Simulation summary

Zn4S2SeTe (Pm), -0.8% uniaxial strain along [100] by GGA-PBEsol -> calculated E_gap 0.94 eV
orthorhombic boron nitride (Fmm2, #42) by r²SCANh -> calculated E_gap 4.67 eV [observed: BN (phase not stated): band gap 6.4 eV (300 K, indirect)]
CsRb5Au2Br4 (C2/m), -1% biaxial strain in the (001) plane by GW (G0W0@r²SCAN) -> calculated E_gap 5.51 eV
monoclinic scandium dioxide (C2/m, #12) by GGA-PBEsol -> calculated E_gap 3.40 eV
K2BaSrI6 (R3) by r²SCAN0 -> calculated E_gap 6.09 eV
monoclinic BiInS3 (P2_1/m, #11), -0.8% (010) biaxial strain by HSE -> calculated E_gap 1.92 eV [observed: BiInS3 (Pnma): band gap 1.3 eV (film, 500 nm, optical absorption)]
cubic Mg4TeS3 (P-43m, #215) by AM05 -> calculated E_gap 2.00 eV
rhombohedral BiAlO3, sheared by +6.75% between the [1-100] and [11-20] axes by HSE -> calculated E_gap 3.79 eV
wurtzite BeO (P63mc), +2% uniaxial strain along [11-20] by DD-r²SCANH -> calculated E_gap 11.31 eV [observed: unstrained BeO (P63mc): band gap 10.6 eV]
Sc4HfTiIn6 (I4/mmm) by AM05+SOC -> calculated E_gap 0.00 eV
tetragonal Rb2MgGeTe4 (I-42m, #121), -1.6% (100) biaxial strain by HSE -> calculated E_gap 1.58 eV
IrCuAl6 (P4/mmm) by HISS+SOC -> calculated E_gap 0.00 eV
tetragonal NaGaSnS4 (I-4, #82) by GGA-PBEsol -> calculated E_gap 2.39 eV
CdI2-type silicon disulfide, uniaxial strain ∥ [11-20]: +0.5% by ωB97X -> calculated E_gap 6.83 eV
orthorhombic HfNb2WP4 (Pmm2, #25) by OFR2 -> calculated E_gap 0.00 eV
wurtzite-derived Zn2PN3 by MN12-SX -> calculated E_gap 3.99 eV [observed: band gap 3.8 eV (powder, 295 K, diffuse reflectance)]